First-principles data

tetragonal YPdZnGa2 in I-4m2, no. 119 / r2SCAN meta-GGA / density 7.343 g/cm³ / mean distance to the nearest neighbour 2.613 Å / lattice constant a 4.151 Å / lattice constant c 10.50 Å / mean distance from the Ga site to its 5 nearest neighbours 2.494 Å
cubic Ba2ZnSeO6 in Fm-3m, no. 225, (001) biaxial strain, ε = -1.2% / r2SCAN meta-GGA / density 6.780 g/cm³ / mean distance to the nearest neighbour 2.052 Å / shortest distance from Ba to its first shell of neighbours 2.794 Å / longest distance from Ba to its first shell of neighbours 2.833 Å / strain normal to the (001) plane 1.885 %
rhombohedral K2AlTlI6 in R3, no. 146 / r2SCAN meta-GGA / density 4.123 g/cm³ / mean distance to the nearest neighbour 2.997 Å / lattice constant a 8.470 Å / lattice constant c 20.83 Å / mean distance from the Al site to its 6 nearest neighbours 2.790 Å
monoclinic K2CaMg2Te4 in C2/m, no. 12 / r2SCAN meta-GGA / density 3.580 g/cm³ / mean distance to the nearest neighbour 2.994 Å / lattice constant a 17.17 Å / lattice constant b 4.546 Å / lattice constant c 8.552 Å / β of the conventional cell 109.7 °
HfTiLi in P4/nmm / r2SCAN meta-GGA / density 6.449 g/cm³ / mean distance to the nearest neighbour 2.819 Å / lattice constant a 3.368 Å / lattice constant c 10.59 Å / mean distance from the Li site to its 14 nearest neighbours 3.252 Å
IrGa2 in Immm / r2SCAN meta-GGA / density 10.85 g/cm³ / mean distance to the nearest neighbour 2.545 Å / lattice constant a 4.150 Å / lattice constant b 4.160 Å / lattice constant c 5.881 Å / mean distance from the Ga site to its 7 nearest neighbours 2.713 Å
trigonal Ta3C2 in P-3m1, no. 164 / r2SCAN meta-GGA / density 14.71 g/cm³ / mean distance to the nearest neighbour 2.178 Å / lattice constant a 3.127 Å / lattice constant c 7.558 Å / mean distance from the Ta site to its first shell of neighbours 2.199 Å
Sc2GaN3 in C2/c / HSE06 hybrid DFT / density 5.210 g/cm³ / mean distance to the nearest neighbour 2.172 Å / lattice constant a 5.364 Å / lattice constant b 9.388 Å / lattice constant c 5.394 Å / β of the conventional cell 108.8 °
orthorhombic digold trioxide (Au2O3) in Fdd2, no. 43 / r2SCAN meta-GGA / density 11.05 g/cm³ / lattice constant c 3.903 Å; vs experimental value: density 10.61 g/cm³, a = 10.52, b = 12.827, c = 3.838 Å (diffraction, on the paper's own axes)
GeAlGaO4 in Cc / r2SCAN meta-GGA / density 3.885 g/cm³ / mean distance to the nearest neighbour 1.777 Å / lattice constant a 5.022 Å / lattice constant b 9.699 Å / lattice constant c 8.191 Å / β of the conventional cell 90.05 °
orthorhombic Mg2HfTiAg8 in Immm, no. 71 / r2SCAN meta-GGA / density 8.976 g/cm³ / mean distance to the nearest neighbour 2.825 Å / lattice constant a 4.859 Å / lattice constant b 8.866 Å / lattice constant c 9.773 Å / mean distance from Ti to its 10 nearest neighbours 2.846 Å
Sr2In2Al2Te5Se3 in P1 / r2SCAN meta-GGA / density 4.748 g/cm³ / mean distance to the nearest neighbour 2.658 Å / lattice constant a 6.862 Å / lattice constant b 8.219 Å / lattice constant c 8.271 Å / mean distance from Te to its 2 nearest neighbours 2.720 Å
orthorhombic Sn3SiCGe3 in Amm2, no. 38 / r2SCAN meta-GGA / density 5.352 g/cm³ / mean distance to the nearest neighbour 2.408 Å / lattice constant a 4.067 Å / lattice constant b 8.156 Å / lattice constant c 11.49 Å / mean distance from Si to its nearest neighbour 2.514 Å
L21 NbFe2Ga / DFT (PBEsol) / density 9.139 g/cm³ / mean distance to the nearest neighbour 2.530 Å / lattice constant a 5.842 Å / mean distance from the Nb site to its 8 nearest neighbours 2.530 Å
monoclinic V3Co2Ir in C2/m, no. 12 / r2SCAN meta-GGA / density 10.49 g/cm³ / mean distance to the nearest neighbour 2.489 Å / lattice constant a 7.969 Å / lattice constant b 3.719 Å / lattice constant c 5.134 Å / β of the conventional cell 105.5 °
RbCdInF6 in P312 / r2SCAN meta-GGA / density 4.100 g/cm³ / mean distance to the nearest neighbour 2.187 Å / lattice constant a 5.837 Å / mean distance from the F site to its 2 nearest neighbours 2.163 Å
cubic NbCu3 in Pm-3m, no. 221 / r2SCAN meta-GGA / density 8.641 g/cm³ / mean distance to the nearest neighbour 2.681 Å / lattice constant a 3.791 Å / mean distance from the Nb site to its 12 nearest neighbours 2.681 Å
triclinic MgIn2Se2Te2 in P1, no. 1 / r2SCAN meta-GGA / density 4.864 g/cm³ / mean distance to the nearest neighbour 2.658 Å / lattice constant a 6.068 Å / lattice constant b 6.174 Å / lattice constant c 7.389 Å / mean distance from the In site to its 4 nearest neighbours 2.712 Å
Li2YSbTe2Se2 in P2/m / r2SCAN meta-GGA / density 5.022 g/cm³ / mean distance to the nearest neighbour 2.886 Å / lattice constant a 7.225 Å / lattice constant b 4.217 Å / lattice constant c 7.310 Å / β of the conventional cell 108.8 °
trigonal RbZnInBr6 in P312, no. 149 / r2SCAN meta-GGA / density 3.914 g/cm³ / mean distance to the nearest neighbour 2.727 Å / lattice constant a 6.855 Å / lattice constant c 7.769 Å / mean distance from the Zn site to its 6 nearest neighbours 2.628 Å
body-centered cubic platinum / DFT (PBEsol) / density 21.31 g/cm³ / mean distance to the nearest neighbour 2.703 Å / lattice constant a 3.121 Å / shortest distance from Pt to another atom 2.703 Å; vs experimental value: Pt (phase not stated): density 21470 kg/m³ (150 K)
rhombohedral CaAl2TiO6 in R-3, no. 148 / r2SCAN meta-GGA / density 3.364 g/cm³ / mean distance to the nearest neighbour 1.925 Å / lattice constant a 4.951 Å / lattice constant c 16.59 Å / mean distance from the Ca site to its 6 nearest neighbours 2.377 Å
CdHgZnSe3 in Imm2 / r2SCAN meta-GGA / density 6.333 g/cm³ / mean distance to the nearest neighbour 2.565 Å / lattice constant a 4.213 Å / lattice constant b 4.220 Å / lattice constant c 18.15 Å / mean distance from the Se site to its 4 nearest neighbours 2.597 Å
rhombohedral InPbSb2 in R-3m, no. 166 / r2SCAN meta-GGA / density 7.865 g/cm³ / mean distance to the nearest neighbour 3.068 Å / lattice constant a 4.379 Å / lattice constant c 21.57 Å / mean distance from the Pb site to its 6 nearest neighbours 3.175 Å